First-principles data

1. rhombohedral Zr₂Al₄C₅ (R-3m, no. 166): GGA-PBE cell volume per atom 12.1 Å^3/atom; vs experiment: Zr2Al4C5 (R3m): volume 11.86 Å³/atom (diffraction)
2. tetragonal Cs₄CuCl₅ (P-4m2, no. 115): r2SCAN+rVV10 cell volume per atom 30.8 Å^3/atom
3. Li2CoCrO4 (R-3m): PBE+U cell volume per atom 8.6 Å^3/atom
4. monoclinic Na₂MoPdAs₂ (P2₁/m, no. 11): r²SCAN cell volume per atom 19.8 Å^3/atom
5. RbFeBr2F (I4/mmm): r²SCAN cell volume per atom 36.5 Å^3/atom
6. tetragonal La₂Pt₂InH₅ (P4/mbm, no. 127): r²SCAN cell volume per atom 14.4 Å^3/atom
7. tetragonal DyZnSb₂ (P4/nmm, no. 129): r²SCAN cell volume per atom 24.4 Å^3/atom
8. monoclinic BiBrCl₂ (P2₁/c, no. 14): r2SCAN+D4 cell volume per atom 28.1 Å^3/atom
9. scheelite calcium tungstate: r2SCANh cell volume per atom 12.9 Å^3/atom; vs experiment: volume 13.03 Å³/atom (diffraction)
10. orthorhombic barium magnesium fluoride (BaMgF₄) (Cmc2₁, no. 36): r2SCAN+rVV10 cell volume per atom 14.2 Å^3/atom; vs experiment: volume 14.44 Å³/atom (100 K, diffraction)
11. cubic Ba₃PbBr₈ (Pm-3m, no. 221): r2SCAN+rVV10 cell volume per atom 36.2 Å^3/atom
12. monoclinic Zr₂Cu (C2/m, no. 12): r²SCAN cell volume per atom 19.5 Å^3/atom; vs experiment: Zr2Cu (I4/mmm): volume 19.33 Å³/atom (diffraction)